1. tetragonal Cs2V5O13 (space group I4mm, no. 107): DFT-r2SCAN heat of formation -2.57 eV/atom
2. orthorhombic InSbS3 (space group Cmc21, no. 36): HSE06+D3 atomic volume 22.5 Å³/atom
3. orthorhombic RaCaMgAs2 (space group Cmc21, no. 36): TASK calculated VBM–CBM gap 1.78 eV
4. monoclinic gallium(III) selenide: Boltzmann equation in r2SCAN+rVV10 off-diagonal fraction κOD/κL at 300 K (BTE, r2SCAN) 1.64 %, ratio of κL in the most conductive direction to that in the least conductive at 300 K (Boltzmann transport, r²SCAN) 1.48, smallest principal value of the lattice thermal conductivity tensor at 300 K from the Boltzmann transport equation with r²SCAN 4.30 W/m-K, mean relative phonon linewidth at 300 K (BTE, r2SCAN) 0.93 %, average κ_lat (r2SCAN+vdW, 300 K) 5.24 W/m-K; vs observed: Ga2Se3 (phase not stated): thermal conductivity 0.5 W/(m K) (298 K)
5. trigonal FeCoGa (space group P-3m1, no. 164): DFT-r2SCAN net magnetic moment μ 1.31 μ_B/atom
6. Sr3Ge2Sb4 (space group P21/c): r2SCAN+rVV10 lowest zone-center optical phonon frequency 28 cm-1, maximum zone-center phonon frequency with LO-TO splitting 251 cm-1, largest eigenvalue of the static dielectric tensor 18.6
7. Sr2CaSi2N2 (space group P21/m), (101) surface: DFT-r2SCAN workfunction 2.76 eV
8. orthorhombic magnesium tetraboride (space group Pnma, no. 62): HSE06+D3 atomic volume 8.6 Å³/atom; vs observed: volume 9.04 Å³/atom (diffraction)